DFT results

| Formula | Space group | Case | Functional | Remark | Result | lab value |
|---|---|---|---|---|---|---|
| tetragonal AuAg | P4/mmm | superlattice, 3/3 stacking | r²SCAN | - | mass per unit volume 14.38 g/cm^3 | - |
| CdCoNiIn | F-43m | - | LDA | not the ground state | density of states N(E) averaged over approximately E_F ± 0.4 eV 0.717 states/eV per atom; spin polarization near E_F -6.09 %; highest spin moment of any atom 0.210 μB | - |
| cubic BP | - | - | PBEsol | - | cell volume per atom 11.6 A^3/atom | volume 11.68 Å³/atom (diffraction) |
| tetragonal Sc2SeSF2 | P4mm | superlattice, 1/1 stacking | HSE06 | - | computed VBM–CBM gap 1.47 eV | - |
| monoclinic HgBeSiGeAs4 | P2 | superlattice, 2/2 stacking | r²SCAN | - | electron band mass 0.24 m0 | - |
| orthorhombic CoFeMn10 | Cmmm | superlattice, 1/1 stacking | MEAM (force field) | - | cell volume per atom 12.2 A^3/atom | - |
| orthorhombic CuPdHf4 | Cmmm | - | MACE-MPA-0 (machine-learned potential) | - | ΔH_f -0.34 eV per atom | - |
| cubic RhCr2 | Fd-3m | - | HISS | - | computed VBM–CBM gap 0.00 eV | - |
| monoclinic Rh2Ti | C2/m | - | HSE06 | - | cell volume per atom 14.1 A^3/atom | - |
| tetragonal ordered Ba0.5Ca0.5Au3Ga | P4mm | superlattice, 1/1 stacking | vdW-DF-cx | doubtful: it includes the strain energy of another functional's geometry | ΔH_f -0.51 eV per atom | - |
| tetragonal ZnFeZr2 | P4/mmm | - | r²SCAN | - | R(589 nm) 47.99 %; refractive index at 589 nm 3.428; extinction coefficient at 589 nm 2.600; refractive index at 193 nm 1.257; extinction coefficient at 193 nm 2.327 | - |
| hexagonal Hf6GeBi2 | P-6 | - | PBEsol | - | density of states N(E) averaged over approximately E_F ± 0.4 eV 0.673 states/eV per atom | - |